Computed values

formula, symmetry, method, result, lab value
Ba6Bi2AsS, P2_1/c, r2SCAN+rVV10, "electrons per atom (filled shells, As 4s) 1.8; band centre from the Fermi level (filled shells, As 4s) -9.82 eV; electrons per atom (filled shells, As 4p) 5.0; band centre from the Fermi level (filled shells, As 4p) -1.91 eV; electrons per atom (filled shells, S 3p) 5.5; band centre from the Fermi level (filled shells, S 3p) -3.82 eV", -
α-bismuth triborate, -, r2SCAN shifted to the HSE06 gap, refractive index at long wavelengths 1.80; electronic permittivity 3.25; refractive index at 589 nm 1.83; birefringence at long wavelengths 0.120; birefringence at 589 nm 0.128; Abbe number 42, "refractive index 1.7806 (at 589 nm, least principal value), electronic permittivity 3.3 (monoclinic, single crystal, along c, 300 K, polarized IR reflectivity)"
Mn2FeF6, P42/mnm, r2SCAN+U, electron density of states mass 0.53 m_e; effective density of conduction states at 300 K 9.5e+18 per cm³; distance to the next conduction band of its spin 0.64 eV; hole mass 19 m_e; hole density of states mass 17 m_e; effective density of valence states at 300 K 1.8e+21 per cm³, -
TaVB3, Cmcm, r2SCAN meta-GGA, elastic constant (C44) 233 GPa; elastic constant (C55) 280 GPa; elastic constant (C66) 234 GPa, -